DFT results

crystal; space group; case; theory; remark; result; lab value
Cu3Au-type TiIr3; -; -; GGA-PBEsol; -; ΔHf -0.73 eV per atom; -
tetragonal Pt-Au-Zn compound Pt2AuZn3; P4/mmm, tetragonal; at 1.5 GPa; GGA-PBEsol; -; lowest optical-branch frequency at the BZ center (negative for an imaginary mode) 48.17 1/cm; -
trigonal Cd5ZnS2Te4; P3m1, trigonal; -; M11; -; calculated lowest direct bandgap 5.469 eV; -
rhombohedral potassium barium molybdenum oxide K2BaMo2O8; R-3m, rhombohedral; -; GGA-PBEsol; -; ΔHf -2.35 eV per atom; -
orthorhombic niobium molybdenum carbide NbMo2C; Cmcm, orthorhombic; at the lattice parameters of NbV2C; GGA-PBEsol; -; lowest optical-branch frequency at the BZ center (negative for an imaginary mode) 171.0 1/cm; -
cubic calcium magnesium silicide Ca5Mg3Si4; P-43m, cubic; -; r2SCAN meta-GGA; -; "ρ_calc 1.988 g/cm³; nearest-neighbor distance averaged over all atoms 2.951 Å; a-axis lattice constant 6.855 Å; mean Mg–neighbor distance (4 nearest neighbors) 2.951 Å; mean Ca–neighbor distance (4 nearest neighbors) 2.979 Å"; -
trigonal BaZnAsH; P3m1, trigonal; -; AM05; -; volume 20.3 Å³/atom; -
rhombohedral Ti-Pt-Al compound Ti2PtAl3; R-3m, rhombohedral; -; HISS; -; volume 15.4 Å³/atom; -
tetragonal Ga4BP5; I-4m2, tetragonal; -; r2SCAN meta-GGA; -; volume 18.4 Å³/atom; -
Sc5C3N; P63mc; -; DFT-LDA; doubtful: it includes the strain energy of another functional's geometry; ΔHf -0.72 eV per atom; -
orthorhombic potassium tantalum niobium oxide K2TaNbO6; Imm2, orthorhombic; (010)-plane biaxial strain: +1%; GGA-PBEsol; -; "lowest optical-branch frequency at the BZ center (negative for an imaginary mode) 121.1 1/cm; average high-frequency dielectric constant 5.355; polarization-averaged long-wavelength refractive index 2.314"; KTa0.5Nb0.5O3 (alloy): refractive index = 2.275 (film, at 488 nm)
cubic barium magnesium hydride Ba2MgH6; Fm-3m, cubic; -; r2SCAN meta-GGA; -; volume 14.7 Å³/atom; -
trigonal scandium indium tungsten oxide ScInW2O8; P-3m1, trigonal; -; GGA-PBEsol; -; volume 17.8 Å³/atom; -
rhombohedral gallium vanadium oxide Ga3VO7; R3m, rhombohedral; (11-20)-plane biaxial strain: +2%; r2SCAN+rVV10; -; volume 12.0 Å³/atom; -
TiSe3; P21/m; +2.4% shear strain between [010] and [100]; TM; -; mean density of states in a window of roughly ±0.2 eV centred on EF 0.098 states/eV per atom; -
Rb3TaSe2Po2; Fmm2; -; GGA-PBEsol; without LO-TO splitting; highest optical phonon frequency at Γ 280 1/cm; -
HfNbC2; P4/mmm; -; GGA-PBEsol; without LO-TO splitting; highest optical phonon frequency at Γ 629 1/cm; -
monoclinic yttrium dicarbide; C2/m, monoclinic; -; N12; -; volume 12.8 Å³/atom; YC2 (I4/mmm): volume = 13.95 Å³/atom (diffraction)
orthorhombic Ge2Sn4SiC; Amm2, orthorhombic; -; HSE06 hybrid DFT; -; calculated band gap 0.00 eV; -
NiAs-type MgSe; P63/mmc; -; r2SCAN meta-GGA; -; "lowest optical-branch frequency at the BZ center (negative for an imaginary mode) 125.5 1/cm; mean phonon thermal conductivity κph at a temperature of 300 K 4.942 W/mK; lattice thermal conductivity perpendicular to the c axis at room temperature 4.341 W/mK; lattice thermal conductivity κL along c at room temperature 6.144 W/mK; lattice thermal conductivity (κxx + κyy + κzz)/3 at room temperature with one isotope per element 5.110 W/mK"; -
tetragonal Hf-Ta-Pd compound Hf3TaPd2; P4mm, tetragonal; -; r2SCAN meta-GGA; -; "ρ_calc 13.66 g/cm³; nearest-neighbor distance averaged over all atoms 2.854 Å; a-axis lattice constant 3.156 Å; c 11.34 Å; mean distance d_avg of the 14 nearest atoms from the Ta site 3.059 Å"; -
monoclinic Hf2PtS4Se2; C2/m, monoclinic; -; PET-MAD-S 1.6+D3(BJ) (machine-learned potential); without LO-TO splitting; highest optical phonon frequency at Γ 323 1/cm; -
monoclinic YGaSi2O7; C2, monoclinic; -; PET-OMAD-S (machine-learned potential); -; "transverse sound velocity vt of the polycrystalline aggregate 3.786 km/s; Debye temperature (elastic) 561.0 K"; -
orthorhombic Sr2Ru4Si3Ge; Amm2, orthorhombic; -; vdW-DF2; -; "mean density of states in a window of roughly ±0.4 eV centred on EF 0.457 states/eV per atom; mixing enthalpy with respect to I4/mmm SrRu2Ge2 and I4/mmm SrRu2Si2 -2.974 meV/atom"; -
rhombohedral titanium tin platinum sulfide TiSnPtS6; R3, rhombohedral; at 6 GPa; HSE06+D3(BJ); -; calculated band gap 0.59 eV; -
Rb2SrMgBi2; P-4m2; -; HSE06 hybrid DFT; -; calculated lowest direct bandgap 1.000 eV; -
InAu2Bi; Pm; at 8 GPa; GGA-PBEsol; -; "a-axis lattice constant 3.802 Å; b-axis length 4.132 Å; c 5.596 Å; ρ_calc 14.39 g/cm³; nearest-neighbor distance averaged over all atoms 2.798 Å; distance from gold to the closest atom in its first coordination shell 2.786 Å"; -
TaAu5; P4/mmm; -; r2SCAN+SOC; -; ΔHf -0.06 eV per atom; -
rhombohedral Cd3Mg2S3Se2; R3m, rhombohedral; -; PET-OMat-S (machine-learned potential); -; "Hill-averaged shear modulus GH 16.95 GPa; Hill-averaged Young's modulus 45.64 GPa; elastic constant C11 77.14 GPa; elastic constant C12 38.23 GPa; elastic constant C13 33.18 GPa; elastic constant C33 82.59 GPa"; -
HfTi4S10; C2/m; +1.6% biaxial strain in the (001) plane, other dimensions held; rVV10; -; lowest optical-branch frequency at the BZ center (negative for an imaginary mode) -89.47 1/cm; -
monoclinic Ag2ZnSiSTe3; Cm, monoclinic; -; TM; -; ΔHf -0.13 eV per atom; -
monoclinic barium silver gold fluoride BaAgAuF6; C2, monoclinic; -; revPBE0; -; calculated band gap 3.23 eV; -